Calculated properties

With DFT (PBEsol), we obtain for Pd7Ir [Fm-3m] an average DOS within approximately ±0.2 eV of the Fermi level of 1.760 states/eV per atom, a Voigt–Reuss–Hill shear modulus of 70.59 GPa, an E_Hill of 191.9 GPa, an elastic stiffness coefficient c11 of 280.3 GPa, an elastic stiffness coefficient c12 of 199.9 GPa and an elastic stiffness coefficient c44 of 102.8 GPa.
With hybrid DFT (HSE06), we obtain for TmBi2O4I [P4/mmm] a cell volume per atom of 18 Å^3/atom. Experiment gives TmBi2O4I (P4/mmm) a volume of 18.01 Å³/atom (diffraction).
Calculations on LiCuAl2O4 [R-3m] (2:2 superlattice) with DFT (PBEsol) yield an E_form of -2.4 eV/atom.
With SevenNet-0 (machine-learned potential), we obtain for AgCuAl [P-3m1] an elastic stiffness coefficient c11 of 147.5 GPa, an elastic stiffness coefficient c12 of 117.7 GPa, an elastic stiffness coefficient c13 of 84.47 GPa, an elastic stiffness coefficient c33 of 162.6 GPa and an elastic stiffness coefficient c44 of 1.80 GPa.